Calculated properties

According to MS1, LaHfSbO<sub>6</sub> [#149] (-0.5% equibiaxial strain in (11-20)) has a volume of 14.4 Å³ per atom.
According to DFT (PBEsol), Sc<sub>2</sub>O<sub>3</sub> [#61] has a volume of 11.3 Å³ per atom. Experiment gives Sc2O3 (Ia-3) a volume of 11.92 Å³/atom (diffraction).
At the DFT (PBEsol) level, Hg<sub>4</sub>S<sub>2</sub>SeTe [#121] shows a volume of 28.5 Å³ per atom.
At the MACE-MPA-0 (machine-learned potential) level, HgInAs [#12] (uniaxial strain ε = +1.2% along [001]) shows a volume of 25.8 Å³ per atom.